{"compound": "InHCl2", "space_group": "P4/mmm", "method": "PET-MAD-S 1.6 (machine-learned potential)", "V/N [Å^3/atom]": 24}
{"compound": "CoNi4Al5", "space_group": "Cmmm", "method": "MACE-MPA-0 (machine-learned potential)", "V/N [Å^3/atom]": 12}
{"compound": "La2YScO6", "space_group": "Pm", "method": "MACE-MPA-0 (machine-learned potential)", "V/N [Å^3/atom]": 17}
{"compound": "niobium diselenide", "space_group": "P6_3/mmc", "method": "PBE+D3(BJ)", "V/N [Å^3/atom]": 20, "experiment": "NbSe2 (P-6m2): volume 21.56 Å³/atom (diffraction)"}
{"compound": "tin tungstate", "space_group": "I4_1md", "method": "PET-OMat-S (machine-learned potential)", "V/N [Å^3/atom]": 12, "experiment": "SnWO4 (Pnna): volume 13.65 Å³/atom (diffraction)"}
{"compound": "MgTaNbO6", "space_group": "P-42_1m", "method": "PBEsol", "V/N [Å^3/atom]": 11}
{"compound": "NbWMo", "space_group": "Fmm2", "method": "PBEsol", "V/N [Å^3/atom]": 16}
{"compound": "ordered In0.75Ga0.25As0.5P0.5", "space_group": "Amm2", "method": "PBE+D3(BJ)", "V/N [Å^3/atom]": 26}
{"compound": "MgLaTl", "space_group": "P-62m", "method": "PET-OMat-S (machine-learned potential)", "V/N [Å^3/atom]": 29, "experiment": "volume 28.07 Å³/atom (diffraction)"}
{"compound": "In8AlGaP2As8", "space_group": "Pm", "method": "PBE", "V/N [Å^3/atom]": 28}
{"compound": "emplectite CuBiS2", "method": "PET-OMat-S (machine-learned potential)", "V/N [Å^3/atom]": 22, "experiment": "volume 21.81 Å³/atom (diffraction)"}
{"compound": "CaPb", "space_group": "P4/mmm", "method": "PBEsol", "V/N [Å^3/atom]": 29}
{"compound": "ordered Mg0.125Cd0.125Zn0.75O", "space_group": "Pm", "method": "SevenNet-0 (machine-learned potential)", "V/N [Å^3/atom]": 13}
{"compound": "MgYAg", "space_group": "P-62m", "method": "MACE-MPA-0 (machine-learned potential)", "V/N [Å^3/atom]": 24, "experiment": "volume 23.37 Å³/atom (diffraction)"}
{"compound": "LaNi2SiGe", "space_group": "I4mm", "method": "PBEsol", "V/N [Å^3/atom]": 16}
{"compound": "ordered Ba0.5Sr0.5ZrO3", "space_group": "Pmm2", "method": "PBEsol", "V/N [Å^3/atom]": 14}
{"compound": "B2 MgAu", "space_group": "Pm-3m", "method": "LDA", "V/N [Å^3/atom]": 17, "experiment": "volume 17.31 Å³/atom (diffraction)"}
{"compound": "LaTiSi2", "space_group": "Pmn2_1", "method": "PBEsol", "V/N [Å^3/atom]": 19}
{"compound": "Pd4Te5S3", "space_group": "R3", "method": "PBE", "V/N [Å^3/atom]": 22}
{"compound": "CuSn4", "space_group": "Ccce", "method": "PET-MAD-S 1.6 (machine-learned potential)", "remark": "doubtful", "V/N [Å^3/atom]": 25}
{"compound": "ordered Sn0.375Si0.625", "space_group": "P-43m", "method": "GFN1-xTB (tight binding)", "V/N [Å^3/atom]": 26}
{"compound": "tantalum diboride", "space_group": "Cmmm", "method": "PET-OMat-S (machine-learned potential)", "V/N [Å^3/atom]": 9, "experiment": "TaB2 (P6/mmm): volume 8.90 Å³/atom (diffraction)"}
{"compound": "InAlO3", "space_group": "C2/m", "method": "MACE-MPA-0+D3(BJ) (machine-learned potential)", "V/N [Å^3/atom]": 12}
{"compound": "ScZrCo2In", "space_group": "Cmmm", "method": "LDA", "V/N [Å^3/atom]": 16}